Calculated properties

CsLuScCAs (P4mm), 1 + 1 superlattice | DFT-PBE (remark: doubtful: it includes the strain energy of another functional's geometry) | formation energy from the elements: -0.41 eV atom⁻¹
MgZnSe2 (Pca21), 2 + 2 superlattice | DFT-PBEsol | formation energy from the elements: -0.93 eV atom⁻¹
TaZrNbN3 (No. 156) | DFT-r2SCAN | formation energy from the elements: -1.36 eV atom⁻¹
Mg2AuAgZn2 (No. 187) | PW91 (remark: doubtful: it includes the strain energy of another functional's geometry) | formation energy from the elements: -0.29 eV atom⁻¹
1T-CoTe2 | DFT-PBEsol | formation energy from the elements: -0.25 eV atom⁻¹ [experiment: CoTe2 (Pnnm): formation enthalpy = -19.5 kcal/mol (measured at 603-723 K, corrected to 298 K with estimated heat capacity change, emf cell)]
Ti2Ga (No. 194) | MACE-MPA-0 (machine-learned potential) | formation energy from the elements: -0.42 eV atom⁻¹ [experiment: formation enthalpy = -117 kJ/mol, or -0.404 eV per atom (give or take 0.015, by high-temperature direct synthesis calorimetry)]
NaLiSe2 (No. 194) | PET-OMAD-S+D3(BJ) (machine-learned potential) | formation energy from the elements: -0.84 eV atom⁻¹
rock-salt AlP (No. 225) | DFT-PBE | formation energy from the elements: -0.34 eV atom⁻¹ [experiment: AlP (F-43m): formation enthalpy = -39.8 kcal/mol (298 K)]
Ru2IrNi (No. 139) | MACE-MPA-0 (machine-learned potential) | formation energy from the elements: 0.07 eV atom⁻¹
TiMo2RuC2 (No. 44) | revPBE (remark: doubtful: it includes the strain energy of another functional's geometry) | formation energy from the elements: -0.20 eV atom⁻¹
GaAlSbAs (No. 6), periodic 1/1 multilayer | PET-OMAD-S (machine-learned potential) | formation energy from the elements: -0.22 eV atom⁻¹
SbTaC2 (No. 186) | PBE+D3(BJ) | formation energy from the elements: 0.68 eV atom⁻¹
ScTaAlAs (No. 6) | DFT-PBE | formation energy from the elements: -0.45 eV atom⁻¹
PtSSe, 2D sheet | DFT-PBE (remark: doubtful: it includes the strain energy of another functional's geometry) | formation energy from the elements: -0.35 eV atom⁻¹
Bi2FeRuO6 (No. 146), periodic 1/1 multilayer | DFT-PBEsol | formation energy from the elements: -1.15 eV atom⁻¹
MnP-type PdGe (No. 62) | DFT-PBEsol | formation energy from the elements: -0.52 eV atom⁻¹
Sn4TeSeS6 (C2), 2 + 2 superlattice | PET-OMat-S+D3(BJ) (machine-learned potential) (remark: doubtful: it relaxed to a cell whose proportions differ from the given one's by over 8%) | formation energy from the elements: -0.36 eV atom⁻¹
CsK3Hg4Sb4 (P2/m) | PET-MAD-S 1.6+D3(BJ) (machine-learned potential) | formation energy from the elements: -0.46 eV atom⁻¹
InGaAlAs2Sb (No. 25), periodic 1/1 multilayer | DFT-PBE | formation energy from the elements: -0.24 eV atom⁻¹
TaNbSi2C4 (No. 156), periodic 2/2 multilayer | WC (remark: doubtful: it includes the strain energy of another functional's geometry) | formation energy from the elements: 0.08 eV atom⁻¹
YScAlInN4 (No. 6), periodic 2/2 multilayer | DFT-r2SCAN | formation energy from the elements: -1.26 eV atom⁻¹
PdCl2 (No. 15) | DFT (LDA) (remark: doubtful: it includes the strain energy of another functional's geometry) | formation energy from the elements: -0.61 eV atom⁻¹ [experiment: PdCl2 (phase not stated): formation enthalpy = -171.5 kJ/mol (298 K)]
Ti2SSe2Te (No. 6) | rev-vdW-DF2 | formation energy from the elements: -1.00 eV atom⁻¹
Ta2Ti2Si3Ge (No. 25), periodic 2/2 multilayer | MS2 (remark: doubtful: it includes the strain energy of another functional's geometry) | formation energy from the elements: -0.31 eV atom⁻¹